DFT results

We ran PBE on AlN [F$\bar{4}$3m] (-1% uniaxial strain along [001]) and found that its E$_{strained}$ − E$_{unstrained}$ is 0.604 meV atom⁻¹ and its tension-positive uniaxial stress is -1.729 GPa. We ran PBE+U on Nb$_4$Mn$_3$O$_{13}$ [Cm] and found that its cell volume per atom is 15.3 Å³ per atom. When GaInNAs [P3m1] is calculated with LDA, the D$_{calc}$ is 6.218 g/cm3, the average distance from each atom to its closest neighbor is 2.111 angstrom, the unit-cell parameter a is 3.708 angstrom, the c-axis length is 6.132 angstrom and the mean distance d$_{avg}$ of the 4 nearest atoms from the N site is 2.150 angstrom. When Na2HCl [R-3m] (-1% biaxial strain in the (10-10) plane) is calculated with PET-OMat-S+D3(BJ) (machine-learned potential), the lowest zone-centre optic mode frequency (negative when imaginary) is 139.8 cm^-1. We ran PBEsol on ordered Ga$_{1.5}$Al$_{0.5}$NP [P3m1] and found that its unit-cell parameter a is 3.491 angstrom, its c-axis length is 11.51 angstrom, its D$_{calc}$ is 4.460 g/cm3 and its average distance from each atom to its closest neighbor is 2.063 angstrom. When GaKSiO$_4$ [P6$_3$] is calculated with SCAN, the cell volume per atom is 14.7 Å³ per atom. We ran vdW-DF-cx on VTi$_2$Hf$_2$N$_5$ [I4/mmm] (at 16 GPa) and found that its density of states N(E) averaged over approximately E$_F$ ± 0.2 eV is 0.446 states/eV per atom. We ran GLLB-SC on ordered GeS$_{0.25}$Se$_{0.75}$ [Pm] (-1% biaxial strain in the (001) plane) and found that its directionally averaged hole effective mass (harmonic mean) is 0.669 m₀. We ran r2SCAN+D3(BJ) on PtSeS [P3m1] (-1.5% biaxial strain in the (0001) plane) and found that its E$_{strained}$ − E$_{unstrained}$ is 5.433 meV atom⁻¹ and its mean in-plane stress σ$_∥$ (positive = tensile) is -2.914 GPa. We ran PET-MAD-S 1.6+D3(BJ) (machine-learned potential) on WS2 [P63/mmc] (+2.4% biaxial strain in the (0001) plane, other dimensions held) and found that its lowest zone-centre optic mode frequency (negative when imaginary) is 17.57 cm^-1. When Cs2LiScCl6 [No. 166] is calculated with PBE (remark: doubtful), the effective mass of electrons is 2.62 m₀. We ran PBE0 on ScMgS$_2$I [I$\bar{4}$m2] (-1.5% biaxial strain in the (001) plane) and found that its calculated smallest direct gap is 3.994 eV. When WAs$_2$ [C2/m] is calculated with r2SCAN, the mean distance d$_{avg}$ of the 11 nearest atoms from the W site is 2.807 angstrom. When Sr [Fm-3m] is calculated with AM05 (remark: doubtful: differences from other cells or methods may come from unequal k-meshes, smearings or other settings), the Voigt–Reuss–Hill shear modulus is 6.14 GPa, the Young's modulus (Voigt–Reuss–Hill average) is 15.78 GPa, the elastic tensor component C$_{11}$ is 15.31 GPa, the elastic tensor component C$_{12}$ is 10.64 GPa and the elastic tensor component C$_{44}$ is 11.46 GPa. In the lab, it shows a shear modulus of 6.2 GPa (α (fcc)), a Young's modulus of 15.7 GPa (fcc, 300 K, annealed), a C11 of 17 GPa (from measured phonon spectra), a C12 of 12.04 GPa (from measured phonon spectra) and a C44 of 9.9 GPa (from measured phonon spectra). When TaAlCr$_2$Se$_6$ [R3] is calculated with PBE, the total magnetic moment per atom is 0.44 μB/atom. When BiCu$_2$Sb [P$\bar{6}$m2] (-3% biaxial strain in the (0001) plane, other dimensions held) is calculated with PET-OMAD-S (machine-learned potential), the E$_{strained}$ − E$_{unstrained}$ is 22.49 meV atom⁻¹ and the mean in-plane stress σ$_∥$ (positive = tensile) is -6.613 GPa.